Crystal & Space group & System & Method & Remark & Result & expt. \\
\hline
ScZn$_3$B & Pm-3m, no. 221 & - & r2SCAN meta-GGA & - & density 5.722 g/cm³; average nearest-neighbor distance ⟨d$_{NN}$⟩ 2.264 Å; unit-cell edge length a 4.181 Å; avg. NN distance at the Zn site (2 neighbors) 2.091 Å & - \\
Cd$_2$HgZn$_2$S$_5$ & Cm, no. 8 & +0.5% axial strain in the [010] direction & PET-MAD-S 1.6 (machine-learned potential) & - & V/N 23.0 Å^3/atom & - \\
Ge$_5$SiN$_8$ & R-3m, no. 166 & +3% (0001) biaxial strain & GGA-PBE & - & directional harmonic mean hole mass ⟨1/m$_h$*⟩⁻¹ 0.784 m0; average in-plane stress (σ$_{xx}$ + σ$_{yy}$)/2 (tensile > 0) 14.81 GPa & - \\
SnGe3Se2Te2 & Pm & -2% biaxial strain in the (001) plane & DFT-LDA & - & V/N 24.2 Å^3/atom & - \\
SnGe$_3$Se$_4$ & Cmmm, no. 65 & - & GGA-PBE & - & V/N 24.0 Å^3/atom & - \\
NaBiSn$_2$O$_6$ & P4mm, no. 99 & - & GGA-PBE & - & enthalpy of formation -1.45 eV per atom & - \\
Ti$_2$Mo$_2$CN$_3$ & P3m1, no. 156 & - & WC & doubtful & total magnetic moment per atom 0.12 Bohr magnetons per atom & - \\
Sc$_2$Ni$_2$SnS & R3m, no. 160 & - & GGA-PBEsol & - & unit-cell edge length a 4.161 Å; c-axis length 20.20 Å; density 5.890 g/cm³; average nearest-neighbor distance ⟨d$_{NN}$⟩ 2.441 Å; minimum first-shell distance around S 2.332 Å; d$_{max}$ from S to its first coordination shell 2.969 Å & - \\
CaFe$_2$Si$_4$O$_{12}$ & C2, no. 5 & - & PBE+U & - & total magnetic moment per atom 0.00 Bohr magnetons per atom & - \\
CuCd$_2$ZnO$_4$ & Pm, no. 6 & - & PBE+D4 & doubtful: it includes the strain energy of another functional's geometry & enthalpy of formation -0.95 eV per atom & - \\
PbSnO2 & R3m & +1.5% biaxial strain in the (0001) plane & GGA-PBE & - & strain component in the direction normal to (0001) -1.689 % & - \\
Cu3Ti-type Cu$_3$Sn & - & +0.75% (001) biaxial strain & RPBE & - & density of states N(E) averaged over approximately E$_F$ ± 0.2 eV 0.254 states/eV per atom & - \\
Au$_2$In$_3$Sb & R3m, no. 160 & -2.25% (0001) biaxial strain & SCAN & - & density of states N(E) averaged over approximately E$_F$ ± 0.2 eV 0.342 states/eV per atom & - \\
GaAl$_2$N$_3$ & Cm, no. 8 & -2.4% axial strain in the [100] direction & HSE06@PBE & - & calculated energy band gap 4.51 eV & GaAl2N3 (alloy, P63mc): band gap 4.87 eV (film, optical transmittance and reflectance) \\
LiSb$_2$GaSe$_5$ & P3m1, no. 156 & - & optB88-vdW & - & calculated energy band gap 0.00 eV & - \\
WSSe & - & free-standing 2D crystal, +3% in-plane uniaxial strain perpendicular to the shortest lattice vector & GFN1-xTB (tight binding) & doubtful & directional harmonic mean hole mass ⟨1/m$_h$*⟩⁻¹ 0.736 m0 & - \\
Al2BAs3 & P3m1 & - & HSE06@PBE & - & calculated energy band gap 1.11 eV & - \\
AuCu3-type YIn$_3$ & - & - & PW91 & - & V/N 25.2 Å^3/atom & volume 24.33 Å³/atom (diffraction) \\
KBiO2 & R-3m & - & MACE-MPA-0 (machine-learned potential) & without LO-TO splitting & ω$_{max}$(Γ) 360 cm^-1 & - \\
K2SeBr6 & Fm-3m & -1% uniaxial strain along [110] & DFT-LDA & doubtful & directional harmonic mean hole mass ⟨1/m$_h$*⟩⁻¹ 0.858 m0 & - \\
Mg$_2$TiGeO$_6$ & R3, no. 146 & +3.6% (0001) biaxial strain & MACE-MPA-0+D3(BJ) (machine-learned potential) & - & strain energy E$_s$ 31.83 meV per atom; average in-plane stress (σ$_{xx}$ + σ$_{yy}$)/2 (tensile > 0) 13.48 GPa & - \\
LiCuCl2 & R-3m & at 6 GPa & r2SCAN+D3(BJ) & - & directional harmonic mean hole mass ⟨1/m$_h$*⟩⁻¹ 1.530 m0 & - \\
AlPN$_2$ & - & free-standing 2D crystal, isotropic in-plane strain of +1.6% & r2SCAN meta-GGA & - & calculated minimum direct band gap 2.264 eV & - \\
W3TaS7Se & P3m1 & on the lattice of W3VS7Se & PBE+D3(BJ) & - & density of states N(E) averaged over approximately E$_F$ ± 0.4 eV 0.182 states/eV per atom & - \\
Ba$_2$LaNbO$_6$ & C2/m, no. 12 & - & GGA-PBEsol & - & Debye characteristic temperature from elastic data 342.4 K & - \\
Ba$_2$LaFeO$_6$ & Fm-3m, no. 225 & - & PW91+U & - & total magnetic moment per atom 0.30 Bohr magnetons per atom & - \\
germanium nitride & I-43d, no. 220 & - & HSE06@PBE & - & calculated minimum direct band gap 3.360 eV & - \\
Al$_4$Te$_3$ & R-3m, no. 166 & - & DFT-LDA & doubtful: it includes the strain energy of another functional's geometry & enthalpy of formation -0.14 eV per atom & - \\
CuPt-ordered InGaP$_2$ & - & -2% (0001) biaxial strain & PET-OMAD-S (machine-learned potential) & without LO-TO splitting & ω$_{max}$(Γ) 354 cm^-1 & unstrained InGaP2 (alloy, F-43m): highest zone-centre phonon 372 cm⁻¹ (infrared transmission) \\
gallium selenide & - & free-standing 2D crystal, isotropic in-plane strain of +2% & r2SCAN meta-GGA & - & strain energy E$_s$ 7.005 meV per atom; average in-plane stress (tensile positive) 1.861 N/m & - \\
tin disulfide & Fd-3m, no. 227 & - & HSEsol & - & calculated energy band gap 1.83 eV & SnS2 (P-3m1): band gap 2.28 eV (single crystal, XPS and inverse photoemission) \\
SbGaAs$_2$ & R3m, no. 160 & - & MACE-MPA-0 (machine-learned potential) & without LO-TO splitting & ω$_{max}$(Γ) 222 cm^-1 & - \\